Cd₃SSe₂ (#9) | DFT-PBEsol | mean atomic volume 27.0 Å³ per atom
CdAl₄P₄S (#8) | DFT-PBEsol | mean atomic volume 21.1 Å³ per atom
LaPdGe₂Si (#107) | DFT-HSE06 (remark: doubtful: it includes the strain energy of another functional's geometry) | formation energy -0.78 eV atom⁻¹
CaZnPtGe₂ (#119) | PET-OMat-S (machine-learned potential) | formation energy -0.55 eV atom⁻¹
rutile VO2 (P42/mnm), W substituting for V, 12.5% W | HSEsol | net spin magnetic moment per cell 9 μ_B | largest on-site spin moment 1.606 μ_B
NbNiGe(100) (#62), 12.5 Å slab | DFT-PBEsol | density of electronic states g(E) within roughly 0.2 eV on either side of the Fermi level 0.858 states/eV per atom
La₃Zn₂ (#139), Gd_La (13-fold site), substitution level 1/15 | DFT-r2SCAN (remark: doubtful: the cells may be in different spin or electronic states, so their differences needn't come from the stated change) | substitution energy -0.10 eV
Hg₂SO₄ (#13) | MACE-MPA-0+D3(BJ) (machine-learned potential) | formation energy -1.15 eV atom⁻¹; vs lab value: formation enthalpy -740 kJ/mol (298.15 K, CODATA evaluation of measurements)
Y₃AgZn₂ (#123) | PET-OMAD-S (machine-learned potential) | bulk elastic modulus 62 GPa
In₂AlSb₃ (#1), Mg_Al, substitution level 1/6 | DFT-PBEsol | substitution energy -0.56 eV
YZr₃N₄ (#221), Hf_Zr, substitution level 1/12 | DFT-r2SCAN | lattice parameter along the a axis 4.649 angstrom | average bond length at the dopant site (6 nearest neighbors) 2.284 angstrom | volume change per atom -0.227 %
KLi₂AcBi₂ (#164) | r2SCAN+SOC | calculated Eg^dir 0.769 eV
Zr5Cu2Al (I4/mmm), (100) surface, 10.7 Å film | HSEsol | electron work function 3.70 eV
Mg₃Zn₃S₅Se (#1) | r2SCAN+D3(BJ) (remark: doubtful: it includes the strain energy of another functional's geometry) | Zn₆S₅Se–Mg₆S₅Se mixing energy (R3 endmembers as reference) 9.701 meV per atom
Ca4N2ClI (R-3m), (11-20) surface, 9.2 Å film | DFT-HSE06 | calculated Eg^dir 1.901 eV
Fe₂Al₃Si (#227) | WC (remark: doubtful: it includes the strain energy of another functional's geometry) | formation energy -0.41 eV atom⁻¹